Simulation summary

Task: estimate the rev-vdW-DF2 result for Tl2BrF in I4/mcm.
Answer: density 7.59 g/cm3 and energy relative to competing phases 38 meV per atom

Q: What does r²SCAN+D4 give for antimony telluride iodide (SbTeI) in C2/m, monoclinic?
A: The ΔEf is -0.3 eV atom⁻¹.
As measured, it has a formation enthalpy of -55.9 kJ/mol (at 298 K, by electromotive force measurements).

Q: What does r²SCAN+rVV10 give for MgGe₃Te₄ in R3m, rhombohedral?
A: The density is 5.85 g/cm3 and the atomisation energy per atom is 3.28 eV atom⁻¹.

Q: What does r²SCAN+D4 give for Ga₄P₃SCl in Pmn2₁, orthorhombic (remark: or more)?
A: The highest hole effective mass in any crystal direction is 50 mₑ.

Q: What does phonons alone in r²SCAN, at 300 K give for PbTaS2 in P63/mmc?
A: The electron MFP at 300 K from r²SCAN is 13.5 nm.

Q: What does r²SCAN give for dilithium telluride (Li₂Te) in Pnma, orthorhombic?
A: The density is 3.64 g/cm3, the energy relative to competing phases is 49 meV per atom and the atomisation energy per atom is 2.95 eV atom⁻¹.
Experiment gives Li2Te (Fm-3m) a cohesive energy of 2.97 eV per atom (heats of formation). Experiment gives Li2Te (fluorite, Fm-3m) a density of 3.39 g/cm³ (X-ray).

Task: estimate the r²SCAN+rVV10 result for PbHg₂S₂Br₂ in I2₁2₁2₁, orthorhombic.
Answer: net spin moment 0.0 Bohr magnetons per atom

Task: estimate the r²SCAN+rVV10 result for Ca₂CdP₂ in Cmc2₁, orthorhombic.
Answer: dh 6.9 pC/N, minimum principal piezoelectric strain coefficient for a field along the polar axis -12.3 pC/N, maximum shear piezoelectric coefficient 25.6 pC/N and maximum thickness-shear mode (TSM) coupling k² 9.3 %

Task: estimate the r²SCAN result for TlPbLuF₆ in F-43m, cubic (remark: without LO-TO splitting).
Answer: highest-frequency Γ mode without LO–TO splitting 535 cm-1

Task: estimate the r²SCAN+rVV10 result for CsScH₃ in P6₃/mmc, hexagonal.
Answer: net spin moment 0.0 Bohr magnetons per atom

Q: What does PET-OMATPES scaled to r²SCAN, in a cluster expansion on structures that the potential relaxed and DFT didn't give for NiCuSn₂ in P6₃/mmc, hexagonal (pair: Cu Ni)?
A: The order–disorder temperature TOD from a cluster expansion fitted to ML-potential energies and scaled to DFT is 2506 K, the antisite fraction at 1000 K (MLIP cluster expansion scaled to DFT) is 2.6 % and the chemical ordering energy from a cluster expansion fitted to a machine-learning potential and rescaled to DFT is 73 meV per atom.

Q: What does r²SCAN give for silver tetrachloropalladate(II) (Ag₂PdCl₄) in P4/mmm, tetragonal?
A: The ΔEf is -0.6 eV atom⁻¹.

Task: estimate the r²SCAN result for Ce₂RuN₃H in Immm, orthorhombic.
Answer: average volume per atom 12 Å^3/atom

Q: What does r²SCAN+D4 give for CdAs2 in I4122?
A: The net spin moment is 0.0 Bohr magnetons per atom.

Q: What does r²SCAN+rVV10 give for Rb₂PtCl₄F₂ in I4/mmm, tetragonal?
A: The calculated Kane parameter Ep for the transition across the lowest direct bandgap is 0.00 eV.

Task: estimate the r²SCAN, static, by perturbation theory result for Zn2PBr in Pna21.
Answer: zero-frequency second-order non-linear optical coefficient d of the powder 13.97 pm/V and zero-frequency NLO coefficient d for co-polarized fields, maximized over direction 27.19 pm/V

Q: What does r²SCAN+rVV10 give for β-Pb3(PO4)2 in R-3m?
A: The average volume per atom is 13 Å^3/atom.
In the lab, Pb3(PO4)2 (C2/c) shows a volume of 13.91 Å³/atom (298 K, diffraction).

Q: What does r²SCAN+rVV10 give for TlTaBr5Cl3 in P1?
A: The static dielectric constant ε0 is 14.

Q: What does r²SCAN give for AgFeSe₂ in Pna2₁, orthorhombic?
A: The average volume per atom is 24 Å^3/atom.

Q: What does r²SCAN give for monoclinic neodymium dititanate in P2₁, monoclinic?
A: The high-frequency dielectric constant is 5.08, the min ω_opt(Γ) is 60 cm-1, the ω_max(Γ) with LO–TO splitting is 846 cm-1 and the average frequency of the IR-active modes is 141 cm-1.

Task: estimate the r²SCAN+rVV10 result for BaPbSb in R-3m, rhombohedral.
Answer: net spin moment 0.0 Bohr magnetons per atom

Q: What does GGA-PBEsol give for SrMgF4 in Cmc21?
A: The average volume per atom is 13 Å^3/atom.
In experiments on SrMgF4 (P21), the volume is 13.31 Å³/atom (298 K, diffraction).

Task: estimate the r²SCAN result for NiAl₅ in I4/mcm, tetragonal.
Answer: ΔEf -0.2 eV atom⁻¹

Q: What does r²SCAN+rVV10 give for SrPtZn in Pnma, orthorhombic?
A: The density is 9.01 g/cm3, the energy relative to competing phases is -26 meV per atom, the atomisation energy per atom is 4.00 eV atom⁻¹ and the density of states at the Fermi energy is 0.30 per eV per atom.